Ti4HgPbC2 (P-6m2)
functional: PET-OMAD-S (machine-learned potential)
average volume per atom: 14.8 Å³/atom

SnSi3 (P-4m2)
functional: PET-OMAD-S (machine-learned potential)
average volume per atom: 23.2 Å³/atom

TaFeBi (F-43m)
functional: rSCAN
average volume per atom: 18.3 Å³/atom

PtCu2Al2 (C2/m)
functional: r2SCAN
average volume per atom: 13.3 Å³/atom

ordered Ta0.5Nb0.5N (P-3m1)
functional: MACE-MPA-0 (machine-learned potential)
average volume per atom: 10.9 Å³/atom

D03 TaW3
functional: EAM (force field)
average volume per atom: 16.3 Å³/atom

LaLu3N4 (Pm-3m)
functional: PET-OMat-S+D3(BJ) (machine-learned potential)
average volume per atom: 14.5 Å³/atom

CaPb (P4/mmm)
functional: PET-OMAD-S (machine-learned potential)
average volume per atom: 28.6 Å³/atom

Ti6BSi2 (P-62m)
functional: PBE
average volume per atom: 14.7 Å³/atom
experimental value: volume = 14.86 Å³/atom (diffraction)

LaYH6O6 (P-6)
functional: PBEsol
average volume per atom: 9.1 Å³/atom

InSbSeTe2 (R3m)
functional: MACE-MPA-0+D3(BJ) (machine-learned potential)
average volume per atom: 29.0 Å³/atom

Au3Bi (Pmmn)
functional: PET-MAD-S 1.6 (machine-learned potential)
remark: doubtful: it relaxed to a cell whose proportions differ from the given one's by over 8%
average volume per atom: 21.1 Å³/atom

HfTi3O8 (Pm)
functional: PBE
average volume per atom: 17.8 Å³/atom

ordered Cd0.75Hg0.25Se0.25Te0.75 (R3m)
functional: PET-MAD-S 1.6 (machine-learned potential)
average volume per atom: 33.7 Å³/atom

NiAgCu2 (P-3m1)
functional: EAM (force field)
average volume per atom: 13.4 Å³/atom

ε-TaN (P-62m)
functional: PBE
average volume per atom: 11.5 Å³/atom
experimental value: volume = 11.34 Å³/atom (diffraction)